First-principles data

Within LDA, CdH2Li [P4/mmm] (at a pressure of 10 GPa) is found to have a volume per atom of 9.5 Å3/atom.

Al8N5P3 [P3m1] was studied in r2SCAN+D3(BJ), where its volume per atom equals 16.6 Å3/atom.

NbMoSe3S [P3m1] was studied in GFN1-xTB (tight binding), where its volume per atom equals 18.2 Å3/atom.

Within SevenNet-0 (machine-learned potential), Cu2InO4Sc [P2/m] is found to have a volume per atom of 13.7 Å3/atom.

Within PBE, L10 CuNi is found to have a volume per atom of 11.3 Å3/atom.

Within r2SCAN, Ag2CuPd3Sn2 [Pmm2] is found to have a volume per atom of 16.5 Å3/atom.

Cd7Pd3 [Im-3m] was studied in PET-OMat-S (machine-learned potential), where its volume per atom equals 21.8 Å3/atom.

IMgPZn [P3m1] (+0.8% isotropic strain within the (0001) plane) was studied in AM05, where its volume per atom equals 28.4 Å3/atom.

cubic BaTiO3 [Pm-3m] was studied in PBE, where its volume per atom equals 13.1 Å3/atom. As measured, it has a volume of 12.87 Å³/atom (diffraction).

ordered Si0.125Ge0.875 [Cm] was studied in PET-OMAD-S (machine-learned potential), where its volume per atom equals 22.4 Å3/atom.

ordered Ta0.75Nb0.25NO [Cm] was studied in CHGNet 0.3.0 (machine-learned potential), where its volume per atom equals 13.8 Å3/atom.

Within PBEsol, zinc silicon arsenide (ZnSiAs2) [P3m1] is found to have a volume per atom of 21.6 Å3/atom.

Within LDA, C8Si5Zr3 [P-4] (+1% isotropic strain within the (100) plane) is found to have a volume per atom of 12.2 Å3/atom.

Cu6GeZn [P-6m2] (+1% axial strain in the [0001] direction) was studied in PBEsol, where its volume per atom equals 12.1 Å3/atom.

Within PBEsol, HfN4Si2 [R3m] is found to have a volume per atom of 10.1 Å3/atom.

Within PBE, CsCl-type TiZn is found to have a volume per atom of 15.6 Å3/atom.